Computed values

When Ce2InGe2 [P4/mbm] is calculated with PBEsol, the lattice constant a is 7.328 Å and the lattice constant c is 4.331 Å. Experimentally, it has a = 7.563, c = 4.381 Å (diffraction).
When tellurium-site arsenic (As_Te) in tetragonal lanthanum copper oxytelluride (LaCuOTe) [P4/nmm, tetragonal] (substituted fraction x = 1/8) is calculated with r²SCAN, the lattice constant a is 4.163 Å, the lattice constant c is 9.319 Å, the mean distance from the doped site to its 4 nearest neighbours is 2.419 Å and the change in volume per atom is -1.325 %.
When tetragonal GaPt₁₂Mn₃ [P4/mmm, tetragonal] is calculated with PBEsol, the lattice constant a is 3.878 Å and the lattice constant c is 15.49 Å.
When rhombohedral RePbF₆ [R-3, rhombohedral] is calculated with r²SCAN, the lattice constant a is 5.396 Å and the lattice constant c is 15.82 Å.